Relaxed structures from a DFT study of interstitial Co in Y2O3 (Ia-3)

They can include metastable forms and reference structures, such as a clean host or a free molecule. Learned potentials proposed many of the starting structures, and made any amorphous part.

A periodic cell (CoO48Y32, charge +2, net moment 3 μB), relaxed in HSE06 with forces of up to 0.14 eV/Å left:
81
Lattice="0 0 -10.6087 0 10.6087 0 10.6087 0 0" pbc="T T T"
Y 0.025 5.293 -10.598
O 3.812 1.392 -9.572
O 6.771 3.934 -9.6
O 1.504 6.683 -9.55
O 8.967 9.186 -9.412
O 9.553 1.504 -9.231
O 1.05 3.815 -9.216
O 6.484 6.923 -9.196
O 4.223 9.114 -9.244
O 6.668 1.081 -9.116
O 3.93 4.288 -9.131
O 1.366 9.599 -9.139
O 9.187 6.491 -8.972
Y 5.272 2.661 -8.314
Y 0.155 7.968 -8.282
Y 2.993 0.026 -7.971
Y 7.631 5.144 -7.97
Co 7.956 7.955 -7.956
Y 8.281 0.158 -7.942
Y 2.311 5.276 -7.941
Y 0.032 2.641 -7.598
Y 5.149 7.942 -7.63
O 6.725 9.42 -6.939
O 1.374 1.014 -6.781
O 9.244 4.221 -6.796
O 3.938 6.312 -6.772
O 4.254 1.487 -6.696
O 6.359 3.798 -6.681
O 1.08 6.796 -6.668
O 9.428 8.988 -6.715
O 6.945 6.724 -6.5
O 3.799 9.227 -6.361
O 9.141 1.368 -6.312
O 1.491 3.91 -6.34
Y 5.278 0.009 -5.314
Y 2.648 2.293 -5.299
Y 7.97 2.991 -5.277
Y 0.008 5.295 -5.295
Y 5.313 5.277 -5.292
Y 2.662 7.596 -5.271
Y 0.007 10.592 -5.285
Y 7.942 8.281 -5.148
O 6.781 1.371 -4.289
O 3.837 3.925 -4.277
O 1.489 9.214 -4.255
O 9.116 6.668 -4.222
O 1.032 1.469 -3.923
O 9.572 3.812 -3.912
O 4.288 6.78 -3.929
O 6.314 9.139 -3.938
O 3.925 1.026 -3.835
O 6.695 4.254 -3.813
O 1.391 6.34 -3.812
O 9.23 9.551 -3.799
Y 5.3 2.65 -3.007
Y 0.026 7.941 -2.989
Y 2.294 0.003 -2.651
Y 7.599 0.03 -2.661
Y 3.01 5.299 -2.652
Y 8.313 5.272 -2.642
Y 0.003 2.652 -2.296
Y 5.278 7.969 -2.314
O 9.217 1.048 -1.49
O 1.378 4.276 -1.468
O 6.682 6.36 -1.504
O 3.912 9.57 -1.491
O 6.34 1.49 -1.391
O 4.272 3.833 -1.38
O 9.598 6.772 -1.365
O 1.016 9.131 -1.374
O 6.796 9.243 -1.081
O 1.467 1.377 -1.026
O 9.131 3.931 -1.014
O 3.815 6.696 -1.048
Y 7.97 7.63 -0.155
Y 5.295 0.007 -0.008
Y 10.599 0.024 -0.012
Y 7.942 2.311 -0.026
Y 2.655 3.009 -0.004
Y 5.297 5.319 -0.018
Y 2.642 8.315 -0.031

A periodic cell (CoO48Y32, charge +4, net moment 3 μB), relaxed in HSE06:
81
Lattice="0 0 -10.6087 0 10.6087 0 10.6087 0 0" pbc="T T T"
Y 5.299 0.005 -10.607
O 3.81 1.389 -9.567
O 6.781 3.988 -9.609
O 1.529 6.652 -9.562
O 8.821 9.096 -9.257
O 9.529 1.466 -9.227
O 1.056 3.791 -9.218
O 3.936 4.29 -9.154
O 4.202 9.107 -9.235
O 6.652 1.126 -9.114
O 6.726 7.315 -9.055
O 1.335 9.585 -9.135
O 9.224 6.447 -9.033
Y 5.258 2.683 -8.306
Y 0.215 7.888 -8.325
Y 2.967 0.046 -7.97
Y 7.721 5.086 -7.976
Co 7.956 7.955 -7.956
Y 8.191 0.216 -7.936
Y 2.336 5.256 -7.942
Y 0.045 2.619 -7.606
Y 5.089 8.023 -7.587
O 9.186 8.596 -6.857
O 6.688 9.464 -6.879
O 1.367 1.013 -6.758
O 9.26 4.176 -6.798
O 3.969 6.325 -6.777
O 4.248 1.511 -6.694
O 6.383 3.836 -6.685
O 1.102 6.804 -6.676
O 7.092 6.815 -6.655
O 9.132 1.314 -6.303
O 1.494 3.913 -6.345
O 3.774 9.259 -6.35
Y 5.268 0.031 -5.295
Y 2.66 2.312 -5.301
Y 7.967 2.982 -5.263
Y 5.254 5.223 -5.27
Y 0.005 5.298 -5.305
Y 2.66 7.607 -5.262
Y 0.058 0.084 -5.189
Y 7.88 8.248 -5.058
O 6.774 1.381 -4.282
O 3.829 3.928 -4.273
O 9.088 6.654 -4.208
O 1.491 9.235 -4.248
O 1.047 1.485 -3.906
O 9.567 3.809 -3.918
O 4.299 6.773 -3.934
O 6.279 9.149 -3.907
O 9.221 9.545 -3.867
O 3.921 1.043 -3.828
O 6.683 4.258 -3.813
O 1.384 6.351 -3.829
Y 5.301 2.631 -3.002
Y 0.035 7.946 -3.005
Y 7.601 0.048 -2.662
Y 2.974 5.303 -2.664
Y 2.33 0 -2.638
Y 8.312 5.254 -2.641
Y 0.003 2.671 -2.301
Y 5.269 7.965 -2.298
O 9.23 1.044 -1.49
O 1.382 4.259 -1.475
O 3.92 9.56 -1.474
O 6.345 1.493 -1.385
O 4.256 3.817 -1.398
O 6.691 6.366 -1.436
O 9.634 6.761 -1.396
O 1.005 9.138 -1.369
O 3.813 6.676 -1.055
O 6.824 9.257 -1.095
O 1.474 1.374 -1.03
O 9.138 3.921 -1.021
Y 8.033 7.663 -0.245
Y 5.245 5.218 -0.114
Y 0.049 0.078 -0.033
Y 7.945 2.32 -0.04
Y 2.644 2.99 -0.002
Y 0.035 5.272 -0.009
Y 2.644 8.303 -0.041

A periodic cell (CoO48Y32, charge +5, net moment 2 μB), relaxed in DD-RSH-CAM with forces of up to 0.10 eV/Å left:
81
Lattice="0 0 -10.6087 0 10.6087 0 10.6087 0 0" pbc="T T T"
O 8.896 9.321 -9.686
O 3.845 1.378 -9.571
O 6.769 3.923 -9.578
O 1.513 6.695 -9.541
O 1.036 3.871 -9.252
O 6.694 1.102 -9.187
O 6.308 6.753 -9.224
O 4.245 9.137 -9.228
O 3.906 4.241 -9.14
O 9.2 6.358 -9.143
O 1.255 9.589 -9.045
O 9.829 1.216 -8.893
Y 5.28 2.708 -8.314
Y 0.057 7.652 -8.263
Co 0.234 0 -7.955
Y 3.209 0.001 -7.957
Y 2.394 5.304 -7.957
Y 7.551 5.306 -7.957
Y 7.985 10.607 -7.958
Y 0.057 2.958 -7.651
Y 5.28 7.902 -7.602
O 9.829 9.393 -7.021
O 1.256 1.02 -6.867
O 9.2 4.252 -6.772
O 3.905 6.369 -6.774
O 4.247 1.472 -6.687
O 6.309 3.856 -6.692
O 1.038 6.739 -6.662
O 6.692 9.508 -6.728
O 1.513 3.914 -6.372
O 6.767 6.687 -6.336
O 3.845 9.231 -6.344
O 8.897 1.29 -6.235
Y 2.703 2.344 -5.273
Y 5.259 5.323 -5.295
Y 2.667 7.616 -5.28
Y 7.854 3.129 -5.242
Y 0.014 5.301 -5.23
Y 7.841 8.237 -5.2
Y 5.285 10.606 -5.248
Y 0.029 10.6 -5.037
O 6.837 1.378 -4.3
O 3.798 3.918 -4.26
O 9.121 6.688 -4.263
O 1.479 9.245 -4.226
O 1.071 1.505 -3.932
O 9.538 3.834 -3.913
O 4.238 6.8 -3.917
O 6.35 9.112 -3.887
O 3.941 1.066 -3.816
O 6.651 4.284 -3.81
O 1.377 6.359 -3.812
O 9.209 9.531 -3.844
Y 5.287 2.683 -2.996
Y 0.004 7.899 -2.981
Y 2.386 0 -2.653
Y 7.594 0.001 -2.653
Y 2.993 5.305 -2.652
Y 8.285 5.303 -2.652
Y 0.002 2.71 -2.325
Y 5.284 7.928 -2.311
O 9.21 1.077 -1.461
O 1.377 4.249 -1.495
O 6.651 6.328 -1.498
O 3.941 9.545 -1.488
O 6.348 1.496 -1.419
O 4.237 3.807 -1.39
O 9.536 6.775 -1.395
O 1.07 9.105 -1.374
O 1.48 1.366 -1.08
O 9.123 3.921 -1.041
O 3.799 6.691 -1.045
O 6.837 9.231 -1.008
Y 0.03 0.011 -0.267
Y 5.287 0.002 -0.057
Y 7.839 2.373 -0.109
Y 0.015 5.311 -0.078
Y 7.853 7.48 -0.063
Y 2.667 2.994 -0.024
Y 5.26 5.284 -0.013
Y 2.702 8.264 -0.035

A periodic cell (CoO48Y32, charge +4, net moment 1 μB), relaxed in DD-RSH-CAM:
81
Lattice="0 0 -10.6087 0 10.6087 0 10.6087 0 0" pbc="T T T"
Y 2.661 2.986 -10.606
O 3.821 1.387 -9.559
O 6.769 3.958 -9.604
O 1.466 6.672 -9.551
O 8.812 9.109 -9.289
O 9.55 1.466 -9.239
O 1.053 3.812 -9.228
O 3.928 4.281 -9.152
O 4.191 9.111 -9.243
O 6.67 1.112 -9.112
O 6.623 7.098 -9.11
O 1.345 9.604 -9.143
O 9.11 6.623 -8.81
Y 5.265 2.665 -8.309
Y 0.208 7.957 -8.258
Y 2.985 0.036 -7.963
Y 8.259 0.206 -7.954
Y 7.652 5.096 -7.956
Co 7.956 7.956 -7.955
Y 2.318 5.266 -7.948
Y 5.096 7.955 -7.653
Y 0.038 2.636 -7.603
O 6.801 9.289 -7.1
O 1.376 1.021 -6.76
O 9.243 4.19 -6.8
O 3.959 6.307 -6.769
O 9.29 8.813 -6.801
O 4.251 1.49 -6.685
O 6.361 3.835 -6.673
O 1.113 6.799 -6.668
O 7.099 6.801 -6.622
O 1.483 3.915 -6.353
O 3.836 9.239 -6.361
O 9.143 1.344 -6.307
Y 2.643 2.315 -5.306
Y 7.964 2.985 -5.266
Y 5.24 5.215 -5.259
Y 0.003 5.3 -5.301
Y 2.666 7.603 -5.265
Y 5.216 0.044 -5.24
Y 0.044 0.063 -5.216
Y 7.955 8.259 -5.097
O 6.76 1.375 -4.282
O 3.831 3.914 -4.258
O 1.491 9.227 -4.25
O 9.112 6.668 -4.191
O 6.308 9.143 -3.959
O 1.045 1.471 -3.915
O 9.56 3.821 -3.915
O 4.282 6.759 -3.928
O 3.915 1.044 -3.831
O 6.684 4.25 -3.812
O 1.388 6.352 -3.821
O 9.239 9.55 -3.836
Y 5.307 2.642 -2.987
Y 0.037 7.947 -2.986
Y 7.604 0.038 -2.666
Y 2.988 5.306 -2.661
Y 8.308 5.264 -2.637
Y 2.317 10.605 -2.643
Y 10.605 2.66 -2.316
Y 5.266 7.963 -2.318
O 9.228 1.052 -1.491
O 1.389 4.257 -1.473
O 6.673 6.361 -1.466
O 3.916 9.558 -1.482
O 6.353 1.482 -1.388
O 4.258 3.83 -1.389
O 1.022 9.151 -1.375
O 9.604 6.768 -1.344
O 3.812 6.683 -1.053
O 6.8 9.242 -1.112
O 1.473 1.388 -1.045
O 9.152 3.927 -1.022
Y 7.957 7.652 -0.207
Y 5.259 5.238 -0.088
Y 0.088 5.258 -0.065
Y 5.301 0.002 -0.002
Y 0.065 0.088 -0.044
Y 7.948 2.317 -0.037
Y 2.637 8.307 -0.038

A periodic cell (CoO48Y32, charge +2, net moment 3 μB), relaxed in DD-RSH-CAM:
81
Lattice="0 0 -10.6087 0 10.6087 0 10.6087 0 0" pbc="T T T"
O 3.813 1.392 -9.591
O 6.777 3.922 -9.586
O 1.451 6.704 -9.637
O 9.113 9.229 -9.594
O 9.553 1.488 -9.251
O 6.675 1.058 -9.152
O 1.033 3.821 -9.248
O 3.907 4.277 -9.178
O 9.211 6.358 -9.153
O 6.334 6.789 -9.244
O 4.254 9.122 -9.246
O 1.373 9.57 -9.163
Y 5.292 2.662 -8.327
Y 10.591 7.975 -8.346
Y 2.262 5.326 -8.148
Y 2.998 0.007 -8.024
Y 7.595 5.296 -8.018
Y 8.29 10.607 -8.004
Y 10.585 2.621 -7.656
Y 5.318 7.974 -7.645
O 9.208 4.228 -6.856
O 1.368 1.036 -6.811
O 6.673 9.544 -6.84
O 4.252 1.459 -6.723
O 6.353 3.837 -6.692
O 1.079 6.784 -6.721
O 9.552 9.122 -6.711
O 3.809 6.178 -6.649
O 9.108 1.373 -6.387
O 6.789 6.702 -6.389
O 3.835 9.226 -6.413
O 1.524 3.951 -6.344
Y 10.414 5.347 -5.396
Y 5.327 0.006 -5.343
Y 10.556 0.008 -5.326
Y 2.638 2.16 -5.335
Y 7.943 2.962 -5.335
Co 2.64 5.163 -5.333
Y 5.473 5.348 -5.276
Y 2.637 7.797 -5.335
Y 7.943 8.335 -5.335
O 6.776 1.373 -4.285
O 3.754 3.948 -4.324
O 9.097 6.701 -4.282
O 1.44 9.227 -4.258
O 9.533 3.838 -3.978
O 1.466 6.18 -4.021
O 6.334 9.12 -3.96
O 3.908 1.035 -3.859
O 1.025 1.459 -3.948
O 4.197 6.779 -3.95
O 6.677 4.228 -3.816
O 9.212 9.543 -3.83
Y 5.3 2.622 -3.015
Y 10.568 7.973 -3.026
Y 7.594 0 -2.667
Y 8.29 5.295 -2.653
Y 2.279 0.007 -2.646
Y 3.014 5.326 -2.521
Y 10.593 2.661 -2.344
Y 5.293 7.977 -2.325
O 9.21 1.057 -1.518
O 1.37 4.276 -1.492
O 6.674 6.359 -1.518
O 3.904 9.571 -1.506
O 6.332 1.488 -1.419
O 4.244 3.822 -1.422
O 9.551 6.789 -1.427
O 1.022 9.123 -1.425
O 1.463 1.392 -1.079
O 9.109 3.921 -1.084
O 6.772 9.229 -1.077
O 3.826 6.704 -1.033
Y 5.301 0.006 -0.025
Y 10.585 0.006 -0.036
Y 7.942 2.302 -0.031
Y 2.639 2.98 -0.03
Y 5.325 5.304 -0.022
Y 10.56 5.304 -0.04
Y 7.943 7.619 -0.031
Y 2.638 8.335 -0.032

A periodic cell (CoO48Y32, charge +1, net moment 2 μB), relaxed in DD-RSH-CAM with forces of up to 0.17 eV/Å left:
81
Lattice="0 0 -10.6087 0 10.6087 0 10.6087 0 0" pbc="T T T"
Y 0.018 0.013 -10.605
Y 2.662 3.014 -10.602
Y 7.978 7.62 -10.595
Y 2.675 8.316 -10.526
O 3.847 1.399 -9.585
O 6.792 3.939 -9.575
O 9.151 9.239 -9.564
O 1.505 6.702 -9.545
O 9.59 1.489 -9.228
O 1.064 3.841 -9.225
O 6.356 6.803 -9.237
O 4.292 9.159 -9.236
O 6.708 1.057 -9.145
O 3.934 4.272 -9.138
O 9.242 6.367 -9.131
O 1.402 9.575 -9.118
Y 5.325 2.67 -8.316
Y 0.004 7.968 -8.303
Y 3.029 0.04 -7.965
Y 8.331 0.019 -7.961
Y 2.317 5.306 -7.962
Y 7.621 5.325 -7.966
Y 0.018 2.675 -7.605
Y 5.34 7.985 -7.621
O 1.412 1.072 -6.788
O 9.242 4.286 -6.779
O 3.942 6.378 -6.807
O 6.713 9.585 -6.793
O 4.28 1.503 -6.697
O 6.364 3.855 -6.695
O 1.052 6.794 -6.69
O 9.598 9.152 -6.687
O 6.803 6.716 -6.36
O 3.839 9.252 -6.381
O 9.159 1.404 -6.349
O 1.499 3.948 -6.344
Y 2.669 7.636 -5.4
Y 0.025 0.034 -5.311
Y 5.325 0.019 -5.311
Y 2.68 2.334 -5.324
Y 7.976 3.027 -5.311
Y 0.011 5.321 -5.304
Y 5.325 5.331 -5.321
Y 7.979 8.333 -5.328
O 6.807 1.408 -4.265
O 3.856 3.946 -4.278
O 9.136 6.707 -4.257
O 1.564 9.226 -4.186
O 1.074 1.517 -3.928
O 9.577 3.848 -3.918
O 4.202 6.868 -3.907
O 6.396 9.144 -3.933
O 3.947 1.089 -3.826
O 6.702 4.292 -3.832
O 1.422 6.449 -3.77
O 9.25 9.598 -3.841
Y 5.341 2.672 -3.014
Y 10.54 7.983 -2.996
Y 7.637 0.034 -2.666
Y 2.332 0.112 -2.656
Y 3.009 5.236 -2.663
Co 2.682 7.984 -2.657
Y 8.318 5.312 -2.65
Y 0.003 2.674 -2.303
Y 5.415 7.975 -2.32
O 3.918 9.5 -1.555
O 9.251 1.055 -1.484
O 1.397 4.257 -1.491
O 6.705 6.358 -1.475
O 6.375 1.498 -1.397
O 4.271 3.831 -1.388
O 9.561 6.809 -1.382
O 1.141 9.09 -1.406
O 9.144 3.935 -1.051
O 3.782 6.725 -1.13
O 6.82 9.246 -1.059
O 1.489 1.4 -1.038
Y 5.337 0.022 -0.011
Y 7.978 2.316 -0.001
Y 0.02 5.323 -0.006
Y 5.319 5.316 -0.005

A periodic cell (CoO48Y32, charge -2, net moment 1 μB), relaxed in DD-RSH-CAM with forces of up to 0.14 eV/Å left:
81
Lattice="0 0 -10.6087 0 10.6087 0 10.6087 0 0" pbc="T T T"
Y 0.025 0.074 -10.587
Y 7.947 7.612 -10.607
Y 2.535 2.875 -10.465
O 3.985 1.405 -9.648
O 6.757 3.938 -9.568
O 1.49 6.645 -9.586
O 9.056 9.228 -9.557
O 1.272 9.332 -9.319
O 9.379 1.571 -9.241
O 0.968 3.937 -9.209
O 6.326 6.789 -9.23
O 4.263 9.124 -9.239
O 6.658 1.033 -9.134
O 3.894 4.243 -9.111
O 9.187 6.336 -9.146
Y 5.319 2.67 -8.331
Y 10.595 7.917 -8.282
Y 3.211 0.047 -7.99
Y 8.274 0.014 -7.961
Y 2.28 5.303 -7.96
Y 7.591 5.308 -7.959
Co 0.763 10.593 -7.942
Y 0.041 2.638 -7.666
Y 5.303 7.957 -7.592
O 9.188 4.299 -6.773
O 3.9 6.371 -6.797
O 6.663 9.57 -6.782
O 4.275 1.502 -6.689
O 6.335 3.836 -6.689
O 1.003 6.721 -6.691
O 9.447 9.078 -6.674
O 1.288 1.188 -6.519
O 6.76 6.687 -6.35
O 9.069 1.376 -6.336
O 1.495 3.948 -6.334
O 3.928 9.212 -6.284
Y 2.584 7.677 -5.383
Y 5.32 0.007 -5.281
Y 2.622 2.317 -5.263
Y 7.959 3.006 -5.324
Y 5.264 5.318 -5.3
Y 10.598 5.289 -5.309
Y 7.932 8.295 -5.297
Y 10.602 10.569 -5.273
O 9.099 6.675 -4.258
O 6.795 1.398 -4.241
O 3.811 3.935 -4.24
O 1.472 9.217 -4.21
O 1.044 1.486 -3.86
O 9.54 3.818 -3.922
O 4.236 6.796 -3.934
O 6.34 9.134 -3.915
O 3.928 1.062 -3.814
O 6.665 4.273 -3.825
O 1.368 6.35 -3.821
O 9.198 9.522 -3.79
Y 5.29 2.664 -2.988
Y 10.602 7.952 -2.99
Y 7.617 0.002 -2.653
Y 8.282 5.309 -2.659
Y 2.979 5.287 -2.641
Y 2.298 10.607 -2.65
Y 10.6 2.658 -2.31
Y 5.288 7.942 -2.324
O 9.198 1.096 -1.511
O 1.36 4.25 -1.473
O 6.66 6.34 -1.49
O 3.932 9.539 -1.501
O 6.34 1.464 -1.408
O 4.258 3.815 -1.382
O 9.534 6.8 -1.392
O 1.067 9.117 -1.432
O 1.474 1.385 -1.123
O 9.091 3.946 -1.063
O 3.806 6.671 -1.07
O 6.796 9.207 -1.083
Y 7.922 2.328 -0.022
Y 5.252 5.287 -0.01
Y 10.597 5.313 -0.01
Y 2.622 8.281 -0.035
Y 5.335 10.598 -0.038

A periodic cell (CoO48Y32, charge -3, net moment 2 μB), relaxed in DD-RSH-CAM:
81
Lattice="0 0 -10.6087 0 10.6087 0 10.6087 0 0" pbc="T T T"
Y 0.016 0.102 -10.604
Y 2.61 2.964 -10.57
Y 5.281 5.316 -10.606
O 3.925 1.407 -9.632
O 6.761 3.955 -9.577
O 1.509 6.684 -9.609
O 9.126 9.248 -9.622
O 9.353 1.723 -9.296
O 4.341 9.126 -9.267
O 1.543 9.472 -9.301
O 6.668 1.043 -9.157
O 1.031 3.906 -9.247
O 9.22 6.351 -9.159
O 6.35 6.799 -9.236
O 3.911 4.248 -9.119
Y 5.342 2.668 -8.329
Y 0.016 7.997 -8.253
Co 0.703 0.017 -7.983
Y 3.17 0.02 -7.989
Y 2.31 5.328 -7.975
Y 7.619 5.315 -7.977
Y 8.342 10.604 -7.964
Y 0.025 2.648 -7.693
Y 5.337 7.975 -7.619
O 9.229 4.28 -6.809
O 3.932 6.392 -6.806
O 6.654 9.594 -6.791
O 1.529 1.17 -6.657
O 4.325 1.53 -6.707
O 6.378 3.849 -6.695
O 1.051 6.743 -6.721
O 9.327 8.887 -6.639
O 1.516 3.955 -6.374
O 6.788 6.685 -6.44
O 9.122 1.384 -6.329
O 3.905 9.242 -6.342
Y 2.621 7.67 -5.379
Y 10.606 10.521 -5.366
Y 5.338 0.04 -5.32
Y 2.667 2.35 -5.289
Y 7.978 3.01 -5.331
Y 0.019 5.304 -5.335
Y 5.376 5.407 -5.237
Y 7.86 8.223 -5.216
O 6.809 1.415 -4.27
O 9.226 6.682 -4.299
O 3.854 3.976 -4.237
O 1.487 9.231 -4.234
O 9.561 3.844 -3.957
O 1.051 1.507 -3.924
O 4.169 6.84 -3.948
O 6.294 9.264 -3.904
O 3.926 1.092 -3.838
O 6.699 4.197 -3.816
O 1.391 6.354 -3.842
O 9.212 9.532 -3.802
Y 5.303 2.667 -3.01
Y 0.011 7.967 -3.017
Y 2.302 0.018 -2.679
Y 7.626 0.021 -2.679
Y 2.994 5.322 -2.671
Y 8.251 5.4 -2.737
Y 5.397 7.894 -2.393
Y 10.597 2.691 -2.346
O 9.224 1.115 -1.53
O 1.38 4.275 -1.499
O 3.945 9.567 -1.533
O 6.336 1.47 -1.435
O 4.249 3.813 -1.376
O 6.696 6.303 -1.389
O 9.557 6.827 -1.412
O 1.062 9.154 -1.428
O 1.489 1.419 -1.123
O 9.107 3.982 -1.1
O 3.853 6.674 -1.097
O 6.825 9.211 -1.093
Y 7.914 2.382 -0.068
Y 2.681 8.31 -0.082
Y 5.344 10.6 -0.053
Y 10.601 5.338 -0.029
Y 7.973 7.611 -0.004

A periodic cell (CoO48Y32, charge +3, net moment 2 μB), relaxed in DD-RSH-CAM with forces of up to 0.15 eV/Å left:
81
Lattice="0 0 -10.6087 0 10.6087 0 10.6087 0 0" pbc="T T T"
O 3.83 1.382 -9.573
O 6.773 3.915 -9.614
O 1.469 6.684 -9.541
O 4.2 9.111 -9.256
O 8.812 9.095 -9.283
O 9.567 1.467 -9.242
O 1.06 3.821 -9.229
O 6.455 6.889 -9.243
O 6.684 1.09 -9.116
O 3.933 4.275 -9.149
O 1.35 9.6 -9.149
O 9.098 6.624 -8.806
Y 5.274 2.652 -8.322
Y 0.184 7.987 -8.222
Y 3 0.023 -7.976
Y 7.639 5.106 -7.986
Y 2.323 5.269 -7.95
Co 7.966 7.95 -7.963
Y 8.293 0.185 -7.941
Y 5.139 7.913 -7.705
Y 0.049 2.639 -7.604
O 6.834 9.276 -7.121
O 1.391 1.017 -6.777
O 9.248 4.202 -6.811
O 3.973 6.301 -6.778
O 4.264 1.471 -6.697
O 6.364 3.826 -6.685
O 1.124 6.79 -6.67
O 9.477 9.011 -6.684
O 7.121 6.805 -6.644
O 1.493 3.91 -6.353
O 3.855 9.217 -6.385
O 9.158 1.376 -6.312
Y 0.025 -0.001 -5.27
Y 5.236 0.023 -5.263
Y 2.644 2.293 -5.315
Y 7.979 2.988 -5.28
Y 5.259 5.214 -5.272
Y 0.015 5.297 -5.307
Y 2.682 7.599 -5.275
Y 8.021 8.283 -5.142
O 6.776 1.364 -4.293
O 3.845 3.905 -4.274
O 1.507 9.209 -4.251
O 9.134 6.672 -4.205
O 6.344 9.137 -3.981
O 1.053 1.463 -3.924
O 9.573 3.823 -3.921
O 4.292 6.755 -3.941
O 3.931 1.027 -3.845
O 6.698 4.242 -3.827
O 1.403 6.339 -3.825
O 9.257 9.543 -3.787
Y 5.317 2.64 -2.995
Y 0.048 7.935 -2.977
Y 7.617 0.024 -2.669
Y 3.012 5.299 -2.658
Y 2.312 10.602 -2.66
Y 8.315 5.268 -2.649
Y 0.007 2.653 -2.323
Y 5.275 7.966 -2.341
O 9.235 1.05 -1.49
O 1.392 4.266 -1.473
O 6.675 6.357 -1.53
O 3.921 9.562 -1.493
O 6.359 1.469 -1.397
O 4.27 3.829 -1.394
O 1.031 9.146 -1.377
O 9.588 6.765 -1.336
O 3.817 6.692 -1.068
O 6.797 9.229 -1.112
O 1.478 1.387 -1.044
O 9.156 3.928 -1.024
Y 7.91 7.618 -0.176
Y 0.087 5.269 -0.055
Y 0.065 0.078 -0.045
Y 7.953 2.304 -0.038
Y 2.679 2.999 -0.003
Y 5.298 5.293 -0.048
Y 2.64 8.302 -0.044
Y 5.308 10.604 -0.011

A periodic cell (CoO48Y32, charge +3, net moment 4 μB), relaxed in DD-RSH-CAM:
81
Lattice="0 0 -10.6087 0 10.6087 0 10.6087 0 0" pbc="T T T"
O 3.836 1.385 -9.573
O 6.774 3.942 -9.61
O 1.483 6.677 -9.551
O 8.913 9.167 -9.379
O 4.198 9.111 -9.258
O 9.564 1.497 -9.246
O 1.066 3.812 -9.228
O 3.936 4.281 -9.154
O 6.545 7.009 -9.18
O 1.37 9.611 -9.154
O 6.681 1.103 -9.128
O 9.113 6.632 -8.759
Y 5.275 2.658 -8.322
Y 0.216 7.984 -8.246
Y 3.002 0.03 -7.979
Y 8.297 0.191 -7.977
Co 7.966 7.95 -7.963
Y 7.635 5.101 -7.95
Y 2.322 5.262 -7.948
Y 5.107 7.917 -7.68
Y 0.048 2.634 -7.604
O 6.819 9.269 -7.167
O 1.387 1.011 -6.772
O 9.251 4.189 -6.798
O 3.954 6.29 -6.773
O 4.257 1.48 -6.699
O 6.368 3.795 -6.68
O 1.126 6.79 -6.669
O 9.387 8.892 -6.747
O 7.019 6.734 -6.548
O 1.488 3.908 -6.353
O 3.841 9.224 -6.375
O 9.158 1.35 -6.316
Y 0.032 0.005 -5.256
Y 5.233 0.028 -5.272
Y 2.65 2.303 -5.311
Y 7.982 2.98 -5.275
Y 0.013 5.296 -5.305
Y 5.308 5.252 -5.288
Y 2.681 7.589 -5.272
Y 7.981 8.24 -5.125
O 6.771 1.366 -4.297
O 3.856 3.914 -4.278
O 1.501 9.207 -4.252
O 9.135 6.663 -4.192
O 6.327 9.137 -3.984
O 1.043 1.455 -3.927
O 9.579 3.815 -3.917
O 4.298 6.761 -3.936
O 3.924 1.031 -3.845
O 6.71 4.24 -3.817
O 1.403 6.339 -3.822
O 9.244 9.534 -3.809
Y 5.316 2.646 -3.007
Y 0.047 7.934 -2.984
Y 7.608 0.032 -2.679
Y 3.018 5.299 -2.669
Y 8.324 5.26 -2.639
Y 2.306 10.602 -2.649
Y 0.007 2.646 -2.311
Y 5.277 7.968 -2.334
O 9.222 1.052 -1.501
O 1.399 4.261 -1.472
O 6.688 6.366 -1.509
O 3.92 9.562 -1.496
O 6.353 1.477 -1.401
O 4.281 3.837 -1.391
O 1.025 9.14 -1.382
O 9.605 6.764 -1.334
O 3.822 6.694 -1.066
O 6.797 9.238 -1.126
O 1.467 1.378 -1.04
O 9.161 3.926 -1.021
Y 7.951 7.66 -0.192
Y 5.291 5.287 -0.062
Y 0.015 0.04 -0.03
Y 7.949 2.313 -0.043
Y 2.673 2.989 -0.007
Y 0.091 5.264 -0.046
Y 2.642 8.312 -0.046
Y 5.31 10.605 -0.013

A periodic cell (CoO48Y32, charge +2, net moment 1 μB), relaxed in DD-RSH-CAM with forces of up to 0.12 eV/Å left:
81
Lattice="0 0 -10.6087 0 10.6087 0 10.6087 0 0" pbc="T T T"
Y 5.305 10.605 -10.608
O 3.818 1.388 -9.569
O 6.763 3.918 -9.602
O 1.482 6.688 -9.546
O 8.9 9.148 -9.344
O 9.555 1.491 -9.23
O 1.047 3.826 -9.217
O 6.415 6.873 -9.239
O 4.207 9.121 -9.241
O 6.673 1.09 -9.118
O 3.919 4.275 -9.14
O 1.355 9.596 -9.142
O 9.142 6.534 -8.926
Y 5.271 2.658 -8.319
Y 0.14 7.975 -8.259
Y 2.995 0.025 -7.967
Y 7.627 5.148 -7.98
Co 7.956 7.955 -7.956
Y 8.285 0.154 -7.932
Y 2.309 5.277 -7.944
Y 5.163 7.936 -7.653
Y 0.032 2.645 -7.593
O 6.77 9.377 -6.986
O 1.385 1.027 -6.773
O 9.239 4.212 -6.794
O 3.948 6.315 -6.77
O 4.257 1.476 -6.695
O 6.357 3.811 -6.682
O 1.097 6.789 -6.67
O 9.498 9.038 -6.673
O 7.013 6.763 -6.568
O 3.821 9.222 -6.365
O 9.15 1.384 -6.31
O 1.485 3.914 -6.343
Y 5.269 0.012 -5.299
Y 2.647 2.295 -5.303
Y 7.971 2.996 -5.276
Y 5.297 5.257 -5.288
Y 10.607 5.306 -5.304
Y 2.666 7.595 -5.271
Y 0.01 10.593 -5.287
Y 7.977 8.297 -5.169
O 6.774 1.374 -4.285
O 3.846 3.923 -4.277
O 9.121 6.677 -4.212
O 1.494 9.213 -4.244
O 6.329 9.136 -3.951
O 1.048 1.473 -3.915
O 9.569 3.824 -3.911
O 4.286 6.766 -3.93
O 3.93 1.027 -3.844
O 6.695 4.253 -3.819
O 1.391 6.342 -3.818
O 9.235 9.552 -3.79
Y 5.305 2.649 -3.002
Y 0.027 7.945 -2.985
Y 2.297 0.001 -2.654
Y 7.598 0.026 -2.662
Y 3.007 5.301 -2.649
Y 8.314 5.276 -2.641
Y 10.607 2.653 -2.301
Y 5.277 7.966 -2.318
O 9.217 1.049 -1.484
O 1.373 4.275 -1.459
O 6.678 6.359 -1.514
O 3.913 9.569 -1.485
O 6.344 1.478 -1.392
O 4.256 3.829 -1.388
O 9.583 6.775 -1.352
O 1.018 9.144 -1.373
O 3.81 6.698 -1.059
O 6.792 9.233 -1.091
O 1.457 1.379 -1.026
O 9.138 3.928 -1.019
Y 7.935 7.613 -0.133
Y 0.007 0.045 -0.015
Y 7.941 2.305 -0.027
Y 2.657 3.007 0
Y 0.034 5.289 -0.004
Y 5.294 5.318 -0.015
Y 2.637 8.316 -0.031
